Calculated properties

When gold(II) fluoride in Cmce is calculated with optB88-vdW, the V/N is 15.5 Å3/atom.
When HgCdSTe in R3m is calculated with PBEsol, the V/N is 29.7 Å3/atom.
We ran r2SCAN on potassium metathiosilicate in C2/m and found that its V/N is 27.3 Å3/atom.
When Co$_{3}$CuAl$_{4}$ in P4/mmm (ε_[100] = +2.4%, uniaxial) is calculated with MACE-MPA-0 (machine-learned potential), the V/N is 12.0 Å3/atom.
Experimentally, TaCo2Ga (Fm-3m) has a volume of 12.99 Å³/atom (diffraction). When TaCo$_{2}$Ga in P4/mmm is calculated with r2SCAN, the V/N is 13.2 Å3/atom.
We ran MACE-MPA-0 (machine-learned potential) on B$_{7}$P$_{4}$Sb$_{3}$ in R3m and found that its V/N is 14.6 Å3/atom.
Experiment gives unstrained PbO2 (Pbcn) a volume of 13.49 Å³/atom (diffraction). When alpha-PbO2 in Pbcn (-2.4% uniaxial strain along [100]) is calculated with LDA (remark: doubtful: it relaxed to a cell whose proportions differ from the given one's by over 8%), the V/N is 13.1 Å3/atom.
When Hf$_{4}$IrNi$_{3}$ in R-3m is calculated with r2SCAN, the V/N is 16.2 Å3/atom.